Calculated properties

ordered CdSe0.5Te0.5 (space group P-4m2) (+2% uniaxial strain along [100]) was studied in r2SCAN, where its electron band mass equals 0.09 mₑ.
Pb3S2Te (space group C2/c) was studied in PET-OMat-S (machine-learned potential), where its bulk modulus K equals 44 GPa.
Within r2SCAN, K3Mg2F7 (space group I4/mmm) (-2% biaxial strain in the (001) plane) is found to have a V/N of 13 Å^3/atom.
Ni3In (space group P6_3/mmc) (at 12 GPa) was studied in LDA, where its density of electronic states g(E) within roughly 0.2 eV on either side of the Fermi level equals 1.272 states/eV per atom, its electron spin polarization in an energy window around EF equals -16.04 % and its maximum local spin moment equals 0.093 μB.
CaCd2O3 (space group Cmmm) was studied in PBEsol, where its density of electronic states g(E) within roughly 0.2 eV on either side of the Fermi level equals 0.122 states/eV per atom.
γ-TiAl (space group P4/mmm) was studied in LDA, where its enthalpy of formation equals -0.4 eV atom⁻¹. In the lab, it shows a formation enthalpy of -72.7 kJ/mol.
ZrB2C (space group R-3m) was studied in r2SCAN, where its calculated band gap Eg equals 0.0 eV.
Within rVV10, C5H8N4O4 (space group Cc) (at 6 GPa) is found to have a calculated minimum direct band gap of 2.831 eV.
Ti5NbRu6 (space group Immm) was studied in PBEsol, where its minimum optical phonon frequency ω_min at the Γ point (imaginary modes negative) equals 144.9 1/cm.
Within r2SCAN, SrPbNb4O12 (space group P2/m) is found to have a V/N of 13 Å^3/atom.
Within PBEsol, PuOs2 (space group P63/mmc) is found to have a V/N of 17 Å^3/atom. When PuOs2 (Fd-3m) is measured, the volume is 17.79 Å³/atom (diffraction).
HfNi4Cd (space group F-43m) was studied in HISS+SOC, where its calculated band gap Eg equals 0.0 eV.